Within DFT-r2SCAN, LuAgCuAl intermetallic [F-43m, no. 216] is found to have a calculated band gap of 0.00 eV.
In2HfSe3 [P21/m] was studied in DFT-HSE06, where its calculated smallest direct gap equals 0.541 eV.
GeSn3 [Pmmn] was studied in DFT-PBEsol, where its calculated band gap equals 0.00 eV.
Within DFT-PBEsol, the lead mercury sulfide PbHgS2 [I-42d, no. 122] is found to have an energy of formation of -0.21 eV/atom.
Within DFT-r2SCAN, In2Ga4PSb5 [Cm, no. 8] is found to have an energy of formation of -0.24 eV/atom.
the titanium platinum nickel germanide Ti5Pt3Ni2Ge5 [C2, no. 5] (at p = 5 GPa) was studied in PET-OMat-S+D3(BJ) (machine-learned potential), where its volume equals 15.8 Å³/atom.
ordered AlP0.2As0.6Sb0.2 [C222, no. 21] (C2 ordering, 40% unlike pairs) was studied in DFT-PBEsol, where its volume equals 23.5 Å³/atom.
Within DFT (LDA), V2Fe [P-3m1] is found to have a density of states within about 0.2 eV of the Fermi level of 0.657 states/eV per atom.
Within HSEsol, B2 RhAl [Pm-3m] (+2% biaxial strain in the (110) plane, other dimensions held) is found to have a density of states within about 0.2 eV of the Fermi level of 0.187 states/eV per atom and a mean Fermi velocity of 7.802 10⁵ m/s.
the hafnium tin platinum sulfide HfSnPt2S8 [P2/m, no. 10] was studied in rev-vdW-DF2, where its calculated smallest direct gap equals 1.072 eV.
Within DFT-r2SCAN, Ti3AuIn2 intermetallic [P4/mmm, no. 123] (+3% biaxial strain parallel to (001)) is found to have a volume of 18.7 Å³/atom.
the calcium zirconium oxide Ca2Zr3O8 [C2/m, no. 12] was studied in rigid-ion Morse (force field), where its bulk modulus equals 116 GPa.
C22H14 [P-1] (at 1 GPa) was studied in HSE06+D3, where its calculated smallest direct gap equals 1.113 eV. As measured, C22H14 (P-1) at ambient pressure has an optical gap of 1.78 eV (10 K, reflectance and transmission).
Ni3Al5 intermetallic [C2/m, no. 12] (+1.5% biaxial strain parallel to (001)) was studied in EAM (force field), where its energy relative to the unstrained cell equals 3.977 meV/atom and its mean in-plane stress, positive in tension equals 3.148 GPa.
Cs2PtF6 (cesium hexafluoroplatinate(IV)) [P-3m1, no. 164] (strained +2.25% in shear between [1-100] and [11-20]) was studied in DFT-r2SCAN, where its calculated smallest direct gap equals 3.144 eV.
RbPtO6I [P312, no. 149] was studied in DFT-r2SCAN, where its calculated band gap equals 2.51 eV.